Ba₂SnTiO₆ (#225), +2% biaxial strain in the (001) plane; DFT-PBE; lowest Γ-point phonon frequency excluding acoustic modes (imaginary reported as negative): 100.8 1/cm; average electronic part of the relative permittivity: 5.407; static refractive index n(0) averaged over directions: 2.325; birefringence Δn (n_e − n_o): 0.000
CaAgAs (#189), -1.6% biaxial strain in the (0001) plane; PET-MAD-S 1.6 (machine-learned potential); lowest Γ-point phonon frequency excluding acoustic modes (imaginary reported as negative): 76.81 1/cm
tungsten disulphide, sheet, on the lattice of WSe2; optB88-vdW; lowest Γ-point phonon frequency excluding acoustic modes (imaginary reported as negative): 268.2 1/cm
Cd5S4Te (R-3m); PET-MAD-S 1.6 (machine-learned potential); lowest Γ-point phonon frequency excluding acoustic modes (imaginary reported as negative): 41.49 1/cm
Pb₂ZrSnO₆ (#225); SevenNet-0 (machine-learned potential); lowest Γ-point phonon frequency excluding acoustic modes (imaginary reported as negative): -161.7 1/cm
SrCd₂As₂ (#164); optB88-vdW (remark: doubtful: the differences between the cells may be largely numerical noise or rounding); lowest Γ-point phonon frequency excluding acoustic modes (imaginary reported as negative): 63.08 1/cm
Ti₄VCN₄ (#160); SevenNet-l3i5 (machine-learned potential); lowest Γ-point phonon frequency excluding acoustic modes (imaginary reported as negative): 110.8 1/cm
TaW (Cmmm), -4.5% uniaxial strain along [010], other dimensions held; EAM (force field); lowest Γ-point phonon frequency excluding acoustic modes (imaginary reported as negative): 101.9 1/cm
hexagonal perovskite rubidium nickel chloride, -1% biaxial strain in the (0001) plane; PET-OMat-S (machine-learned potential); lowest Γ-point phonon frequency excluding acoustic modes (imaginary reported as negative): 24.52 1/cm
RuCo3Ge2Si2 (Cm); MACE-MPA-0 (machine-learned potential); lowest Γ-point phonon frequency excluding acoustic modes (imaginary reported as negative): 104.7 1/cm
AlGaN₂ (#156); DFT-PBE; lowest Γ-point phonon frequency excluding acoustic modes (imaginary reported as negative): 182.0 1/cm; average electronic part of the relative permittivity: 5.189; static refractive index n(0) averaged over directions: 2.278; birefringence Δn (n_e − n_o): 0.037; vs lab value: Al0.5Ga0.5N (alloy, P63mc): electronic permittivity = 4.4 (film, in the basal plane, infrared ellipsometry)
Zn₂SSe (#156); DFT-PBE; lowest Γ-point phonon frequency excluding acoustic modes (imaginary reported as negative): 59.33 1/cm
antimony(III) telluride, sheet, +0.8% uniaxial strain along a shortest lattice vector; PET-OMat-S (machine-learned potential); lowest Γ-point phonon frequency excluding acoustic modes (imaginary reported as negative): 44.49 1/cm
Nb₃TaCo₁₂ (#123); PET-OMat-S (machine-learned potential); lowest Γ-point phonon frequency excluding acoustic modes (imaginary reported as negative): 124.4 1/cm
As2Te3, sheet, -0.75% uniaxial strain along a shortest lattice vector; DFT-PBEsol; lowest Γ-point phonon frequency excluding acoustic modes (imaginary reported as negative): 36.67 1/cm
alpha-tungsten carbide; DFT-PBE; lowest Γ-point phonon frequency excluding acoustic modes (imaginary reported as negative): 564.6 1/cm
silicon dioxide (#181), -0.8% biaxial strain in the (0001) plane; PET-MAD-S 1.6 (machine-learned potential); lowest Γ-point phonon frequency excluding acoustic modes (imaginary reported as negative): -88.16 1/cm
CuPt-type InGaAs₂, +0.8% biaxial strain in the (0001) plane; PET-OMat-S (machine-learned potential); lowest Γ-point phonon frequency excluding acoustic modes (imaginary reported as negative): 41.61 1/cm
SnHf₃Se₈ (#81); PET-MAD-S 1.6 (machine-learned potential); lowest Γ-point phonon frequency excluding acoustic modes (imaginary reported as negative): 32.51 1/cm
Al₂B₃N₄P (#8); PET-OMAD-S (machine-learned potential); lowest Γ-point phonon frequency excluding acoustic modes (imaginary reported as negative): 173.8 1/cm
TiSi (Cmmm), -1% biaxial strain in the (010) plane; optB86b-vdW; lowest Γ-point phonon frequency excluding acoustic modes (imaginary reported as negative): 121.8 1/cm
BeCdZnTe₃ (#156); SevenNet-0+D3(BJ) (machine-learned potential); lowest Γ-point phonon frequency excluding acoustic modes (imaginary reported as negative): 26.47 1/cm
Li₂CaMgP₂O₈ (#147); SevenNet-0 (machine-learned potential); lowest Γ-point phonon frequency excluding acoustic modes (imaginary reported as negative): -64.72 1/cm
Al₃BN₂As₂ (#25); DFT-PBE; lowest Γ-point phonon frequency excluding acoustic modes (imaginary reported as negative): -595.9 1/cm
ZrNb₃O₈ (#47); MACE-MPA-0 (machine-learned potential); lowest Γ-point phonon frequency excluding acoustic modes (imaginary reported as negative): 40.91 1/cm
LiMgPdCd (#216); DFT-PBE; lowest Γ-point phonon frequency excluding acoustic modes (imaginary reported as negative): 126.5 1/cm
wurtzite SiGe (#186), -2.4% uniaxial strain along [0001]; DFT (r2SCAN); lowest Γ-point phonon frequency excluding acoustic modes (imaginary reported as negative): 70.63 1/cm
Ca₂ZnP₂ (#139); PBEsol+D3(BJ); lowest Γ-point phonon frequency excluding acoustic modes (imaginary reported as negative): 44.57 1/cm
TiNbCN (#123); DFT-PBEsol; lowest Γ-point phonon frequency excluding acoustic modes (imaginary reported as negative): 240.4 1/cm
HgZnSe₂ (#156), +2% uniaxial strain along [0001]; Stillinger-Weber (force field); lowest Γ-point phonon frequency excluding acoustic modes (imaginary reported as negative): 59.22 1/cm
Ga4AsSb2P (Pm); PET-OMat-S (machine-learned potential); lowest Γ-point phonon frequency excluding acoustic modes (imaginary reported as negative): 30.99 1/cm
cubic sodium sulphide, +1.6% biaxial strain in the (001) plane, other dimensions held; DFT-PBE; lowest Γ-point phonon frequency excluding acoustic modes (imaginary reported as negative): 174.2 1/cm